Q: What does Stillinger-Weber (force field) give for HgZn3Se4 (P-4m2, No. 115)?
A: The bulk modulus B0 is 61 GPa.

Q: What does LAK give for CaOF (C2/m, No. 12)?
A: The mean atomic volume is 13.3 Å³/atom.

Q: What does PET-OMAD-S (machine-learned potential) give for VRh8 (I4/mmm) (at 6 GPa)?
A: The mean atomic volume is 13.1 Å³/atom.

Task: estimate the PET-OMat-S (machine-learned potential) result for TaAuCu (P4/nmm) (remark: without LO-TO splitting).
Answer: top zone-centre optical mode 205 cm⁻¹

Task: estimate the r2SCAN result for Nb5Mn4Rh (P4/mmm, No. 123).
Answer: mean atomic volume 14.6 Å³/atom

Q: What does PBEsol give for Tl2RuCl2Br4 (C2/m, No. 12) (-2.25% biaxial (010) strain at constant perpendicular cell length)?
A: The net magnetic moment μ is 0.22 μB/atom.

Task: estimate the revTPSS result for ScSbGa2O6 (R3, No. 146) (in the ScSbIn2O6 lattice).
Answer: calculated Eg 2.05 eV

Task: estimate the SevenNet-0 (machine-learned potential) result for BiAlF6 (R-3, No. 148).
Answer: lowest optical-branch frequency at the BZ center (negative for an imaginary mode) 86.35 cm⁻¹

Q: What does HSE06+D3 give for C14H24Si2 (C2/m, No. 12) (under 0.5 GPa pressure)?
A: The mean atomic volume is 9.3 Å³/atom.
Measurements on C14H24Si2 (C2/m) at ambient pressure find a volume of 10.27 Å³/atom (173 K, diffraction).

Task: estimate the PET-OMAD-S (machine-learned potential) result for In3Al2As2Sb3 (R3m) (-1% biaxial strain in the (0001) plane).
Answer: mean atomic volume 29.2 Å³/atom

Task: estimate the EAM (force field) result for Co4Au5 (I4/mmm, No. 139) (remark: doubtful: it relaxed to a cell whose proportions differ from the given one's by over 8%).
Answer: modulus of rigidity (Hill average) 45.34 GPa, Young's modulus (Voigt–Reuss–Hill average) 125.4 GPa, C11 250.4 GPa, C12 124.2 GPa, C13 163.0 GPa and C33 202.3 GPa

Q: What does PBEsol give for Zr3TiCo4Ge4 (Pm, No. 6) (under uniaxial strain of +2.4% in the [100] direction)?
A: The average DOS within approximately ±0.4 eV of the Fermi level is 0.735 states/eV per atom, the strain energy per atom is 4.957 meV per atom and the axial stress under uniaxial loading (tensile positive) is 4.642 GPa.